Simulation summary

Crystal & Symmetry & Case & Method & Remark & Result & lab value \\
\hline
SrPtO$_3$ & P6$_3$/mmc & - & DFT-HSE06 & - & average volume per atom 14.0 Å^3/atom & - \\
RbMgCrCl$_6$ & P312 & FM & DFT-PBEsol & - & largest local spin magnetic moment μ$_{spin}$ 2.825 μB & - \\
WAlS4 & C2/m & - & DFT-r2SCAN & - & E$_{form}$ -0.79 eV per atom & - \\
SrCoCuGe2 & I-4m2 & lattice parameters set to SrPdCuGe2 values & DFT-r2SCAN & - & net spin moment 0.35 μ_B/atom & - \\
FeBiO$_4$ & I4$_1$/a & at 6 GPa & vdW-DF-cx & - & density of states within about 0.4 eV of the Fermi energy 0.334 states/eV per atom; spin polarization near E$_F$ 51.87 %; largest local spin magnetic moment μ$_{spin}$ 2.471 μB & - \\
Zr$_8$SiC$_3$ & R$\bar{3}$m & at 8 GPa & DFT-PBEsol & - & density of states within about 0.4 eV of the Fermi energy 0.561 states/eV per atom & - \\
ordered In$_{0.2}$Al$_{0.8}$As$_{0.2}$Sb$_{0.8}$ & I$\bar{4}$ & at 1 GPa & DFT-r2SCAN & - & single-crystal elastic constant C13 46.08 GPa; single-crystal elastic constant C33 91.10 GPa; single-crystal elastic constant C44 41.65 GPa; Hill-averaged Poisson ratio 0.274; longitudinal acoustic velocity (polycrystalline average) 4.777 km s⁻¹; S-wave velocity of the polycrystalline material 2.665 km s⁻¹ & - \\
Ag2CaI4 & C2/m & - & PET-OMAD-S (machine-learned potential) & - & E$_{form}$ -0.90 eV per atom & - \\
Ga$_2$Se$_3$S$_2$ & Cm & - & MACE-MPA-0+D3(BJ) (machine-learned potential) & without LO-TO splitting & highest phonon wavenumber at q = 0 (without LO–TO splitting) 316 cm^-1 & - \\
Ti$_5$MoRu$_4$ & P4/mmm & sheared by +4.5% between the [001] and [110] axes & AM05 & - & density of states within about 0.2 eV of the Fermi energy 0.551 states/eV per atom & - \\
Hf$_4$Cu$_3$ & I4/mmm & - & DFT-r2SCAN & - & density ρ 12.32 g cm⁻³; mean distance to the closest neighbouring atom 2.742 angstrom; unit-cell edge length a 3.205 angstrom; c 23.73 angstrom; mean first-shell distance at the Hf site 3.046 angstrom & - \\
wurtz-stannite MgCu$_2$SiS$_4$ & - & biaxially strained by +1% in the (001) plane & DFT-PBEsol & - & average volume per atom 18.5 Å^3/atom & unstrained MgCu2SiS4 (Pmn21): volume = 18.83 Å³/atom (293 K, diffraction) \\
CdCoAl$_4$O$_8$ & F$\bar{4}$3m & - & DFT-r2SCAN & - & largest local spin magnetic moment μ$_{spin}$ 2.558 μB & - \\
TiMoNiCo$_5$ & Pmm2 & - & DFT-r2SCAN & doubtful & reflectance at 589 nm 61.72 %; refractive index n (λ = 589 nm) 4.711; absorption index k at 589 nm 4.075; refractive index n (λ = 193 nm) 0.882; absorption index k at 193 nm 2.252 & - \\
Sc2FeVO6 & R3 & -1.6% biaxial strain in the (0001) plane & rMS-RPBEl & - & density of states within about 0.2 eV of the Fermi energy 0.730 states/eV per atom; spin polarization near E$_F$ -19.79 %; largest local spin magnetic moment μ$_{spin}$ 2.543 μB & - \\
calcium boride (CaB$_6$) & Pm$\bar{3}$m & - & PET-MAD-S 1.6 (machine-learned potential) & - & average volume per atom 10.1 Å^3/atom & volume = 10.17 Å³/atom (diffraction) \\
LiAsO2 & P21/m & - & DFT (LDA) & doubtful: it relaxed to a cell whose proportions differ from the given one's by over 8% & E$_{form}$ -1.67 eV per atom & - \\
ordered In$_{0.5}$Al$_{0.5}$WO$_4$ & P$\bar{3}$m1 & - & AM05 & - & computed bandgap 3.95 eV & - \\
sulfurous anhydride (SO$_2$) & Aea2 & uniaxial [010] strain of +2%, laterally clamped & HSE06+D3 & - & mean distance to the closest neighbouring atom 1.423 angstrom; minimum distance from S to its nearest neighbors 1.423 angstrom; maximum first-shell bond length around sulfur 1.423 angstrom & - \\
TiPt2Al5 & P2/m & - & DFT-HSE06 & - & density of states within about 0.2 eV of the Fermi energy 0.349 states/eV per atom; Voigt–Reuss–Hill shear modulus 54.60 GPa; Young's modulus E in the Hill approximation 145.7 GPa; Hill-averaged Poisson ratio 0.335; longitudinal acoustic velocity (polycrystalline average) 5.278 km s⁻¹; S-wave velocity of the polycrystalline material 2.631 km s⁻¹ & - \\
barium metatitanate (BaTiO$_3$) & Pm$\bar{3}$m & constrained to the BaTaO$_3$ lattice & DFT-r2SCAN & - & K$_0$ 129 GPa & unstrained BaTiO3 (cubic perovskite, Pm-3m): bulk modulus = 200 GPa \\
V$_2$CuSi & Ama2 & - & PBEsol+DMFT & - & maximum PM-phase persistent d-shell moment 0.395 μB; largest instantaneous d-electron local moment 1.951 μB; QP mass enhancement 1.314 & - \\
Rb$_2$SrSn$_2$S$_4$ & C2/m & biaxially strained by -1% in the (001) plane & DFT-PBEsol & doubtful & directionally averaged hole effective mass (harmonic mean) 0.490 m₀ & - \\
Ga$_2$Al$_3$BAs$_6$ & Cm & biaxially strained by -1.2% in the (010) plane & GFN1-xTB (tight binding) & - & E$_{strained}$ − E$_{unstrained}$ 2.535 meV/atom; average in-plane stress (tensile positive) -1.636 GPa & - \\